Calculated properties

r²SCAN+D3(BJ)-ATM gives MgCu2Zn4 (R-3m) a volume per atom of 13.6 Å³/atom. DFT (PBEsol) gives TlHfSe2Cl (P21/m) a volume per atom of 27.6 Å³/atom. MS-PBEl predicts that cadmium telluride (CdTe) (P4_2/mnm) has a volume per atom of 37.4 Å³/atom. In the lab, CdTe (F-43m) shows a volume of 34.01 Å³/atom (diffraction). DFT (PBEsol) predicts that La2PtPdAs2 (P-6m2) has a volume per atom of 21.8 Å³/atom. DFT (PBEsol) predicts that CaRhBi2 (P4/nmm) has a volume per atom of 24.6 Å³/atom. r2SCAN meta-GGA gives Zr2PtPd (Pmn21) a volume per atom of 19.1 Å³/atom. DFT (PBEsol) gives MnPtGe (P-6m2) a volume per atom of 14.7 Å³/atom. r2SCAN meta-GGA predicts that Sc6In2N (Fm-3m) has a volume per atom of 20.3 Å³/atom. DFT (PBEsol) predicts that Mn3Fe2Co2 (R-3m) has a volume per atom of 10.1 Å³/atom. r2SCAN meta-GGA gives MgPbSnSe3 (P3m1) a volume per atom of 25.8 Å³/atom. DFT (PBEsol) predicts that Ac4O4Br3Cl (I4mm) has a volume per atom of 22.1 Å³/atom. DFT (PBEsol) gives Rh2Sn (Pnma) a volume per atom of 15.5 Å³/atom. Experiment gives it a volume of 15.94 Å³/atom (diffraction). r2SCAN meta-GGA predicts that TaNb2 (I4/mmm) has a volume per atom of 18.0 Å³/atom. DFT (PBEsol) gives Sc4Cu3AgO8 (Imm2) a volume per atom of 12.8 Å³/atom. DFT (PBEsol) predicts that Cu4CoSnSiS7 (P1) (remark: not the ground state) has a volume per atom of 18.0 Å³/atom. r²SCAN+rVV10 predicts that Co6GaAl5 (Cmmm) has a volume per atom of 11.2 Å³/atom.